Mo3TiV2C6 (P3m1) | vdW-DF-C09 (remark: doubtful: it includes the strain energy of another functional's geometry) | formation energy: -0.36 eV/atom
Cu2GeTe4Zn (I-42m), under uniaxial strain of +0.75% in the [100] direction | HSE06 hybrid DFT | theoretical smallest direct gap: 0.559 eV | energy relative to the unstrained cell: 0.190 meV/atom | uniaxial stress, positive in tension: 0.363 GPa
AlSiTi (Cmcm) | r2SCAN+SOC | theoretical band gap: 0.00 eV
Ag2BaSn2 (I4/mmm) | DFT (PBEsol) (remark: without LO-TO splitting) | highest zone-center phonon: 155 cm-1
Mg2S3SeZn2 (P3m1) | PET-OMat-S (machine-learned potential) | formation energy: -1.08 eV/atom
NbPtSi2 (P4/nmm) | optB86b-vdW (remark: doubtful: it includes the strain energy of another functional's geometry) | formation energy: -0.50 eV/atom
magnesium dititanate (MgTi2O5) (Cmcm) | HSE06 hybrid DFT | theoretical smallest direct gap: 4.705 eV [experiment: band gap 3.6 eV (298 K)]
VRhZn (P4/nmm), -1% biaxial strain in the (001) plane | r2SCAN meta-GGA | lattice constant a: 2.943 Å | lattice constant c: 9.211 Å | density: 9.124 g/cm³ | mean distance to the nearest neighbour: 2.561 Å | shortest distance from Zn to its first shell of neighbours: 2.603 Å | longest distance from Zn to its first shell of neighbours: 3.165 Å
mercury(II) telluride (HgTe) (F-43m), under uniaxial strain of +2% in the [111] direction | optPBE-vdW | volume: 37.8 Å³/atom [experiment: unstrained HgTe (F-43m): volume 34.01 Å³/atom (diffraction)]
RbHgInBr6 (P312), on the lattice of CsHgInBr6 | r2SCAN meta-GGA | lowest optical phonon at the zone centre (negative if imaginary): 30.37 cm⁻¹ | mean electronic relative permittivity: 3.074 | long-wavelength refractive index (mean over directions): 1.753
cubic calcium metastannate | LDA (VWN) | theoretical band gap: 1.71 eV [experiment: CaSnO3 (perovskite, Pnma): optical gap 4.44 eV]
perovskite lanthanum yttriate, under biaxial strain of -1.2% in the (001) plane | evGW0@PBEsol | theoretical smallest direct gap: 8.127 eV